Calculated properties

## Sr₂MgWS₆ (I4/m)
PET-OMAD-S (machine-learned potential) results
lowest Γ-point phonon frequency excluding acoustic modes (imaginary reported as negative): -43.17 cm^-1

## Zr₂GeSiO₈ (I4̄), -3.6% uniaxial strain along [001], other dimensions held
rigid-ion Morse (force field) results
energy difference ΔE with respect to the unstrained lattice: 19.02 meV/atom
σ_uniaxial (tensile > 0): -17.67 GPa

## Mo₄AlC₃ (P6₃/mmc), +3% uniaxial strain along [11-20]
PET-OMAD-S (machine-learned potential) results
energy difference ΔE with respect to the unstrained lattice: 7.200 meV/atom
σ_uniaxial (tensile > 0): 6.554 GPa

## Sr₃Ca₃Au₂Hg₂ (Amm2), +1% biaxial strain in the (001) plane
GGA-PBEsol results
lattice constant a: 4.350 Å
cell parameter along the b axis: 11.90 Å
cell parameter along the c axis: 11.84 Å
mass per unit volume: 6.386 g/cm3
mean nearest-neighbour distance: 3.182 Å
shortest Sr–neighbor distance in the first coordination shell: 3.241 Å

## orthorhombic barium dibromide, at 8 GPa
GGA-PBEsol results
distance from barium to the furthest atom in its first coordination sphere: 3.403 Å
relative change in volume ΔV/V0: -17.28 %

## Zr₂FeSe₂S₂ (Cm), -0.5% biaxial strain in the (001) plane
GGA-PBE results
mean atomic volume: 21.3 Å^3/atom

## In3GaP4 (P3m1), +2% uniaxial strain along [1-100], other dimensions held
GFN1-xTB (tight binding) results
energy difference ΔE with respect to the unstrained lattice: 3.269 meV/atom
σ_uniaxial (tensile > 0): 2.041 GPa

## NiCuAl₅ (R3m)
GGA-PBEsol results
mean atomic volume: 14.2 Å^3/atom

## PbZnTe₂ (R3̄m)
GGA-PBE results
electronic DOS in a window of about ±0.2 eV centered on the Fermi energy: 0.174 states/eV per atom
average electron speed at the Fermi level: 5.476 10⁵ m/s

## SrCaAsI (Pmm2)
GGA-PBEsol results
me*: 0.27 mₑ

## Al₃As₂Sb (I4̄m2)
GGA-PBEsol results
lowest Γ-point phonon frequency excluding acoustic modes (imaginary reported as negative): 67.35 cm^-1

## Zn₃PbSn₂P₆ (P4̄m2), -3.6% biaxial strain in the (100) plane, other dimensions held
GGA-PBE results
energy difference ΔE with respect to the unstrained lattice: 32.25 meV/atom
average in-plane normal stress (+ tensile, − compressive): -6.412 GPa

## Rb₃Cl₂Br (P3̄m1)
PET-OMat-S (machine-learned potential) results
ΔEf: -1.95 eV/atom

## In₂CrF₄ (I4/mmm)
r2SCAN+rVV10 results
electronic DOS in a window of about ±0.2 eV centered on the Fermi energy: 0.389 states/eV per atom
spin polarization near EF: 36.32 %
largest local magnetic moment (spin contribution): 2.827 Bohr magnetons

## CaMg₂Bi₂ (P3̄m1), -0.5% biaxial strain in the (0001) plane
PBE+D3(BJ) results
direction-averaged hole mass mh (harmonic mean): 0.118 mₑ
energy difference ΔE with respect to the unstrained lattice: 0.381 meV/atom
average in-plane normal stress (+ tensile, − compressive): -0.440 GPa
experimental value: unstrained CaMg2Bi2 (P-3m1): hole mass 0.46 m_e (single crystal, density-of-states mass from room-temperature Seebeck and Hall data)

## PbFCl-type BaFI, -2.25% uniaxial strain along [110], other dimensions held
r²SCAN results
remark: without LO-TO splitting
maximum zone-center phonon frequency (no LO-TO splitting): 253 cm^-1

## Cd₅SeTe₄ (R3m)
r2SCAN+rVV10 results
calculated smallest direct gap: 0.843 eV
experimental value: Cd5SeTe4 (alloy, F-43m): band gap 1.43 eV (photoluminescence)

## Pb₇S₂Se₅ (C2/m)
LDA results
remark: doubtful: it includes the strain energy of another functional's geometry
ΔEf: -0.55 eV/atom

## Hf5NbN6 (P-3m1), +1% biaxial strain in the (0001) plane, other dimensions held
PET-OMAD-S (machine-learned potential) results
energy difference ΔE with respect to the unstrained lattice: 4.102 meV/atom
average in-plane normal stress (+ tensile, − compressive): 5.836 GPa

## HfPtS4 (P2/m)
PBE+D3(BJ) results
direction-averaged hole mass mh (harmonic mean): 0.575 mₑ
VRH shear modulus G: 25.71 GPa
Young's modulus (Voigt–Reuss–Hill average): 64.00 GPa
νH: 0.245

## tin(IV) oxide (C2), -2% biaxial strain in the (001) plane
GGA-PBEsol results
me*: 0.57 mₑ
experimental value: unstrained SnO2 (P42/mnm): electron mass 0.3 m_e (density-of-states)

## Cs2LiGaH4F2 (C2/m), -2% uniaxial strain along [001]
GLLB-SC results
me*: 0.70 mₑ

## Nb3CrN4 (Imm2), -1% biaxial strain in the (010) plane
GGA-PBEsol results
distance from niobium to the furthest atom in its first coordination sphere: 2.238 Å
strain component in the direction normal to (010): 0.424 %

## ScPb₂SbO₆ (Imm2)
AM05 results
me*: 0.37 mₑ